DFT results

HSE06@PBE predicts that a sheet of Ga2SeS (R3m) (2 layers) has a computed smallest valence-to-conduction band gap at the same k-point of 2.499 eV.
LDA gives an Al substitutional on Zr in ordered ZrGe0.5Si0.5O4 (No. 115) (1/4 substitution) a ΔE_sub of 3.8 eV.
PBEsol predicts that a neutral Re vacancy in hexagonal rhenium diboride (cell size N_atoms = 24) has an avg. 1NN radial relaxation around the defect (+ outward, − inward) of -0.022 Å and a maximum change in position of a host atom of 0.032 Å.
PBEsol gives the (010) surface of Pb4SnSe5 (R-3m) (8.6 Å film) a mean nearest-neighbour (NN) spacing of 2.826 Å, a film thickness measured between the outermost atomic centers of 6.347 Å and a minimum atomic pair distance r_min of 2.749 Å.
PBE+D3(BJ) predicts that Mo4ReS10 (Cm) has a length of lattice vector a of 12.14 Å, a unit-cell parameter b of 3.138 Å, a cell parameter along the c axis of 14.02 Å, a calculated density of 5.785 g cm⁻³, a mean nearest-neighbour (NN) spacing of 2.395 Å and a β (conventional cell) of 106.7 deg.
PBEsol predicts that a (010) slab of SrPb (No. 63) (6.1 Å thin film) has a specific surface energy of 0.4 J/m2.
r2SCAN gives a (110) slab of 3C-aluminum nitride (6.2 Å thin film) an ionization energy of 5.9 eV. In the lab, AlN (P63mc) shows an ionisation energy of 9.5 eV (air-exposed epitaxial film, unchanged after sputter and anneal, synchrotron ARUPS).
PBE gives rhombohedral perovskite lanthanum aluminum oxide an average ε∞ of 4.704, a zero-frequency electronic refractive index (directional average) of 2.169 and a signed birefringence (nε − nω) of -0.021. In experiments on it, the electronic permittivity is 4.51 (perovskite, single crystal, FTIR reflectivity with factorized TO-LO fit) and the refractive index is 2 (at 1240 nm, spectroscopic ellipsometry).